DFT results

crystal & symmetry & case & functional & remark & result & experiment \\
\hline
NbTaAl2 & Cmmm & - & PBEsol & - & density of states within about 0.2 eV of the Fermi level 0.466 states/eV per atom; mean Fermi velocity 4.745 10⁵ m/s; Drude plasma energy (mean over directions) 5.479 eV; resistivity times mean free path, ρλ (mean over directions) 11.69 10⁻¹⁶ Ω m² & - \\
ZnNiP & F-43m & - & PBEsol & - & volume 13.4 Å³ per atom & - \\
AgCr4NiS8 & F-43m & - & PBEsol & doubtful & elastic constant C44 34.63 GPa; largest spin moment on one atom 2.449 μB; Poisson's ratio (Hill average) 0.332; longitudinal speed of sound in a polycrystal 5.424 km/s; transverse speed of sound in a polycrystal 2.722 km/s; elastic Debye temperature 357.0 K & - \\
powellite (CaMoO4) & - & +3% uniaxial deformation along [110], cell otherwise fixed & PBEsol & - & theoretical smallest direct gap 3.362 eV & unstrained CaMoO4 (I41/a): band gap = 3.87 eV (powder, optical band gap) \\
FrCsTiCl6 & F-43m & - & BEEF-vdW & - & bulk modulus 10 GPa & - \\
Cu2HgBr2I2 & P1 & - & LAK & - & theoretical band gap 0.84 eV & - \\
LaPd2GeSi & I4mm & - & HSE06 & - & theoretical band gap 0.00 eV & - \\
Hf2ZrCu & P4/mmm & - & HSE06 & - & density of states within about 0.2 eV of the Fermi level 0.576 states/eV per atom; mean Fermi velocity 3.316 10⁵ m/s & - \\
Zn2Si2PAs3 & C2 & (001)-plane biaxial strain: +3%, cell clamped out of plane & DD-RSH-CAM & - & theoretical smallest direct gap 1.789 eV & - \\
Zr4TaAl & Amm2 & - & r2SCAN & - & density of states within about 0.4 eV of the Fermi level 0.994 states/eV per atom; highest zone-centre vibration of the computed cell 274.5 cm⁻¹ & - \\
Ti3AgN & P63/mmc & - & PBEsol & - & elastic constant C33 299.9 GPa; elastic constant C44 56.60 GPa; Poisson's ratio (Hill average) 0.279; longitudinal speed of sound in a polycrystal 6.277 km/s; transverse speed of sound in a polycrystal 3.473 km/s; elastic Debye temperature 479.1 K & - \\
Hg2Ag3 & C2/m & cell parameters taken from Au2Ag3 & SOGGA & - & theoretical band gap 0.00 eV & - \\